Computed values

TaFe3 (space group Cmcm), no spin
functional: DFT-r2SCAN
volume per atom: 11.9 Å³/atom

Mg₂SiO₄ (space group Imm2)
functional: DFT-r2SCAN
volume per atom: 10.2 Å³/atom
measured: Mg2SiO4 (Pnma): volume = 10.33 Å³/atom (298 K, diffraction)

BaIn2ZrSe6 (space group P-1)
functional: DFT-r2SCAN
volume per atom: 31.0 Å³/atom

Ir₂AsP₃ (space group P2₁)
functional: r²SCAN+rVV10
volume per atom: 15.7 Å³/atom